DFT results

At the DFT-r2SCAN level, MoIrO5 (space group Amm2) (remark: doubtful: it includes the strain energy of another functional's geometry) shows a formation energy per atom of -1.39 eV per atom.
According to DFT-PBEsol, HgCdSTe (space group R3m) has a lattice parameter a of 4.358 Å, a lattice constant c of 21.46 Å, a theoretical density of 6.669 g/cm3, an average nearest-neighbor distance of 2.613 Å and a shortest interatomic contact of 2.544 Å.
According to HSE06@PBE, Vac_{Te}^0 (3-fold site) in Ga2Te5 (space group I4/m) (28-atom cell) has a computed largest energy gap near the Fermi level of 1.172 eV and a computed E_gap (HOMO-LUMO) of 1.172 eV. Measurements on Ga2Te5 (I4/m) find a smallest direct gap of 1.36 eV (film, optical absorption corrected for scattering).
According to PBE+SOC, InAg2Sb (space group Pmm2) (remark: doubtful: it includes the strain energy of another functional's geometry) has a formation energy referenced to the Pmm2 phases of Ag3Sb and In3Sb of 31.72 meV per atom.
According to DFT (LDA), ScGa2PO7 (space group Cm) has a mean atomic volume of 11.4 Å³/atom.
At the RPBE level, a ZnCa4O5(110) slab (space group I4/m) (10.6 Å film) shows a VBM depth below vacuum of 3.01 eV.
According to DFT-PBEsol, Ge3CSi6 (space group Cm) has a formation energy per atom of 0.17 eV per atom.
According to optB88-vdW, a nanosheet of ordered Hf0.5Zr0.5SeTe (space group P2/m) (2 layers) has an energy of cleavage of 0.37 J/m2.